DFT results

With DFT-r2SCAN, we obtain for HfSiC2 in P63mc a directionally averaged hole effective mass (harmonic mean) of 0.494 m0.

Calculations on ordered Mg0.5Zn0.5O in R3m (-1.2% biaxial strain in the (0001) plane) with DFT (LDA) (remark: doubtful) yield a directionally averaged hole effective mass (harmonic mean) of 0.767 m0.

Calculations on Mg2CdO3 (magnesium cadmium oxide) in Immm with optB88-vdW yield a directionally averaged hole effective mass (harmonic mean) of 1.276 m0.

With r²SCAN+rVV10, we obtain for CdSnO2 (cadmium tin oxide) in P4mm (at 4.5 GPa) a directionally averaged hole effective mass (harmonic mean) of 0.596 m0.

With rev-vdW-DF2, we obtain for water in P42nm (+2.4% uniaxial strain along [001]) a directionally averaged hole effective mass (harmonic mean) of 2.360 m0, an energy relative to the unstrained structure of 0.134 meV/atom and a longitudinal stress in uniaxial tension (+) or compression (−) of 0.520 GPa.

With GLLB-SC, we obtain for YInGa4Al2N8 in Pm a directionally averaged hole effective mass (harmonic mean) of 0.886 m0.

Calculations on zinc-blende GaP in F-43m (-2% biaxial strain in the (110) plane) with revPBE yield a directionally averaged hole effective mass (harmonic mean) of 0.232 m0. Experiment gives unstrained GaP (F-43m) a hole mass of 0.5 m_e (298 K).

Calculations on Ba3SrTa2O9 in P-3m1 (-4.5% biaxial strain in the (0001) plane) with DFT-PBEsol yield a directionally averaged hole effective mass (harmonic mean) of 1.200 m0.

With MS2, we obtain for 3R-tungsten disulfide in R3m (-3.6% biaxial strain in the (0001) plane) a directionally averaged hole effective mass (harmonic mean) of 0.817 m0. In experiments on WS2 (single layer, P63/mmc), the hole mass is 0.39 m_e (monolayer, film, 300 K, parabolic fit of ARPES bands).

With PW91, we obtain for lambda-tantalum pentoxide in Pbam (at 10 GPa) a directionally averaged hole effective mass (harmonic mean) of 1.708 m0.

Calculations on Al3PAs2 in I-4m2 with PBE+D3(BJ) yield a directionally averaged hole effective mass (harmonic mean) of 0.277 m0.

Calculations on InScO3 in P3m1 with DFT (LDA) (remark: doubtful) yield a directionally averaged hole effective mass (harmonic mean) of 1.230 m0.

Calculations on TiSi3C4 in P3m1 with DFT-PBEsol yield a directionally averaged hole effective mass (harmonic mean) of 0.606 m0.

With DFT-PBE, we obtain for La2ScGaO6 (lanthanum scandium gallium oxide) in P-6m2 a directionally averaged hole effective mass (harmonic mean) of 2.522 m0.

Calculations on MgSc2O4 (magnesium scandium oxide) in Fd-3m with rVV10 yield a directionally averaged hole effective mass (harmonic mean) of 1.134 m0.

With GLLB-SC, we obtain for a nanosheet of bismuth sulfide (-2% biaxial strain in its plane) a directionally averaged hole effective mass (harmonic mean) of 0.570 m0.